DFT results

| Compound | Space group | measured | Theory | Remark | Theoretical energy gap [eV] |
|---|---|---|---|---|---|
| In4TeSe3 | P3m1 | - | hybrid DFT (HSE06) | - | 0.98 |
| W2ScCsO8 | P-3m1, No. 164 | - | DFT (r2SCAN) | - | 4.64 |
| BeSc2Ge2 | Immm, No. 71 | - | DFT (PBE) | - | 0.00 |
| ZnIn2ZrS5 | P3m1 | - | hybrid DFT (HSE06) | - | 0.78 |
| Rb2PdC2 | P-3m1 | optical gap = 2.77 eV (at the absorption edge's inflection point, at an unstated temperature, by diffuse reflectance, on a powder) | r2SCAN+rVV10 | - | 1.70 |
| PbYLi | P-6m2, No. 187 | - | DFT (r2SCAN) | - | 0.00 |
| TlRbO2 | R-3m, No. 166 | - | hybrid DFT (HSE06) | - | 2.09 |
| ZnMn2As2 | P2/m, No. 10 | - | hybrid DFT (HSE06) | - | 0.68 |
| Cu2HfP2 | P-3m1, No. 164 | - | DFT (r2SCAN) | - | 0.00 |
| La2PbS4 | P222_1, No. 17 | - | HSE06 with spin-orbit coupling | - | 2.19 |
| Ni2KTe3 | R-3m, No. 166 | - | hybrid DFT (HSE06) | - | 0.39 |
| Lu2CaSe4 | I4_1/amd, No. 141 | - | DD-r2SCANH with spin-orbit coupling | - | 2.90 |
| Pb5O9C2 | P2_1/c, No. 14 | - | hybrid DFT (HSE06) | - | 4.05 |
| Mg2CaN2 | P-3m1, No. 164 | band gap = 3.2 eV (trigonal P-3m1, powder, 300 K, diffuse reflectance) | hybrid DFT (HSE06) | - | 3.26 |
| La3ONSe2 | C2/m | - | hybrid DFT (HSE06) | - | 2.79 |
| příbramite (CuSbSe2) | - | optical gap = 1.05 eV (orthorhombic, single crystal, solvothermally grown) | HSE06+D3 | - | 1.32 |
| ilmenite TiCdO3 | R-3, No. 148 | TiCdO3 (R-3): band gap = 3.98 eV (film, 125.07 nm, UV-Vis transmission) | DD-r2SCANH with spin-orbit coupling | - | 5.21 |
| BiY2I | R-3m, No. 166 | - | DFT (r2SCAN) | - | 0.00 |
| BiRhS | Pca21 | - | hybrid DFT (HSE06) | - | 0.81 |
| YBr3 | P6_3/mmc, No. 194 | - | hybrid DFT (HSE06) | - | 3.69 |
| SnSr3Se4 | R3m, No. 160 | - | hybrid DFT (HSE06) | - | 1.21 |
| NaCaP | P-62m | - | DD-RSH-CAM | - | 2.28 |
| CuCeCsS3 | Cmcm, No. 63 | - | hybrid DFT (HSE06) | - | 1.76 |
| SbOBr | C2/m, No. 12 | - | hybrid DFT (HSE06) | - | 3.09 |
| Tm2Cd4Zn3 | C2/m | - | DFT (r2SCAN) | 4f levels left out | 0.00 |
| Hg3Te2Cl2 | I2_13, No. 199 | band gap = 3.0 eV | DD-r2SCANH with spin-orbit coupling | - | 2.93 |
| CuRbTe | Cmcm, No. 63 | - | r2SCAN+rVV10 | - | 1.62 |
| InSrON | P6_3mc, No. 186 | - | hybrid DFT (HSE06) | - | 1.84 |
| Hg3Tl2Se4 | C2/c, No. 15 | optical gap = 1.57 eV (at an unstated temperature) | DD-RSH-CAM with spin-orbit coupling | - | 1.83 |
| Bi2SrO4 | I4/mmm, No. 139 | - | hybrid DFT (HSE06) | - | 1.44 |
| RbN3 | Cmcm, No. 63 | - | an optimally tuned hybrid with spin-orbit coupling | - | 7.63 |
| In2MgSe4 | P2_1/m, No. 11 | - | hybrid DFT (HSE06) | - | 1.90 |